At the DFT (PBEsol) level, the (100) surface of NiAg2Zn5 (I4/mmm) (6.0 Å film) (remark: doubtful) shows a density of states within about 0.2 eV of the Fermi energy of 0.394 states/eV per atom.
At the hybrid DFT (HSE06) level, a (0001) slab of Pd<sub>6</sub>Y<sub>2</sub>B (R-3m) (9.3 Å thick film) shows a computed band gap of 0.00 eV.
According to DFT (PBEsol), the (100) surface of CaTaNO2 (I4/mcm) (10.9 Å film) has an electron affinity χ of 3.37 eV.
According to DFT (r2SCAN), the (100) surface of FeCo3Pd3 (Imm2) (4.0 Å film) has a WF of 4.40 eV.
According to SevenNet-l3i5 (machine-learned potential), RuSr<sub>2</sub>LiO<sub>6</sub> (I4/m) has a C<sub>44</sub> of 18.91 GPa, an isotropic Poisson ratio (VRH) of 0.398, a v<sub>L</sub> (polycrystal) of 4.998 km s⁻¹, a polycrystalline transverse sound velocity of 2.055 km s⁻¹ and a θ<sub>D</sub> from elastic constants of 299.9 K.
According to DFT (r2SCAN), vanadium on the chromium site in Pd<sub>6</sub>CrMg (Pmmm) (on 1 of 4 sublattice sites) has a density of states within about 0.4 eV of the Fermi energy of 0.893 states/eV per atom, a spin polarization around the Fermi energy of -1.84 % and a largest local spin magnetic moment μ<sub>spin</sub> of 3.485 μ_B.
Experiment gives undoped ZnGaInO4 (R-3m) a band gap of 3.27 eV (powder, optical gap). At the DSH level, Ir<sub>Ga</sub> in ZnGaInO<sub>4</sub> (R3m) (on 1 of 4 sublattice sites) (remark: doubtful) shows a computed max. energy gap near E<sub>F</sub> of 2.764 eV.
According to BEEF-vdW, a (110) slab of VZr<sub>2</sub>N<sub>2</sub> (C2/m) (12.3 Å thick film) has a WF of 3.11 eV.
At the hybrid DFT (HSE06) level, a (0001) slab of In<sub>2</sub>Hf<sub>6</sub>N (P-3m1) (5.1 Å thick film) shows a WF of 4.38 eV.
At the WC level, a (100) slab of LiNaTe (P4/nmm) (6.7 Å thick film) shows a valence band maximum below the vacuum level of 4.60 eV.
According to HSEsol, AlB<sub>7</sub>Sb<sub>8</sub> (Imm2) has an electron band mass of 0.23 mₑ.
According to DFT (r2SCAN), a (110)-oriented film of PdY<sub>5</sub>Te<sub>4</sub> (slab thickness of about 13 Å, indexed in the ordered cell, Te atoms nearest the surface replaced with S) has a density of states within about 0.2 eV of the Fermi energy of 0.756 states/eV per atom.
According to HSE06+D3(BJ), WMo<sub>3</sub>Te<sub>8</sub> (Pm) has a density of states within about 0.4 eV of the Fermi energy of 0.220 states/eV per atom.
According to hybrid DFT (HSE06), a (001) slab of SnPdS (P2<sub>1</sub>3) (12.2 Å thick film) has an electron affinity χ of 4.70 eV.
According to r2SCAN+SOC, AlCu<sub>3</sub>Ag<sub>4</sub> (R3m) (remark: doubtful: it includes the strain energy of another functional's geometry) has a formation energy from the elements of 0.06 eV/atom.
According to DFT (r2SCAN), L12 Rh<sub>3</sub>V has a density of states within about 0.4 eV of the Fermi energy of 0.684 states/eV per atom.
According to DFT (PBEsol), Mg<sub>5</sub>SrSeS<sub>5</sub> (P1) has a V/N of 19.4 Å³/atom.
At the optPBE-vdW level, V<sub>Cr</sub><sup>0</sup> in Cu<sub>7</sub>Cr (Fm-3m) (32-atom host supercell) shows a density of states within about 0.4 eV of the Fermi energy of 0.394 states/eV per atom, a spin polarization around the Fermi energy of 0.69 %, a total spin moment m<sub>s</sub> of the cell of 12.34 μ_B and a largest local spin magnetic moment μ<sub>spin</sub> of 3.412 μ_B.
At the hybrid DFT (HSE06) level, V<sub>Ga</sub><sup>0</sup> in GaCsSe<sub>2</sub> (C2/c) (32-atom host supercell) shows a computed max. energy gap near E<sub>F</sub> of 1.996 eV, a computed energy gap between occupied and unoccupied states of 0.263 eV, a total spin moment m<sub>s</sub> of the cell of 1 μ_B and a largest local spin magnetic moment μ<sub>spin</sub> of 0.285 μ_B.
According to hybrid DFT (HSE06), C<sub>i</sub><sup>0</sup> in Pt<sub>3</sub>V<sub>2</sub> (I4/mmm) (Pt-rich limit, 25-atom supercell) (remark: doubtful: it includes the strain energy of another functional's geometry) has a formation energy E<sub>f</sub> of 0.70 eV.
According to r2SCAN+SOC, the (11-20) surface of HfZr2NbN4 (R3m) (4.8 Å film) has a density of states within about 0.2 eV of the Fermi energy of 0.487 states/eV per atom.
According to hybrid DFT (HSE06), a two-dimensional (2D) nanosheet of CuTlS (P4/nmm) (2 ML) has a computed band gap of 1.04 eV.
At the BEEF-vdW level, Sb substituting for As in Pd2AsTe (P21/c) (1 in 8) shows a density of states within about 0.4 eV of the Fermi energy of 0.469 states/eV per atom.
At the hybrid DFT (HSE06) level, Ca<sub>Ti</sub> in LiNbO3-type TiZnO<sub>3</sub> (on 1 of 8 sublattice sites) (remark: doubtful: it includes the strain energy of another functional's geometry) shows a substitutional energy of 7.31 eV.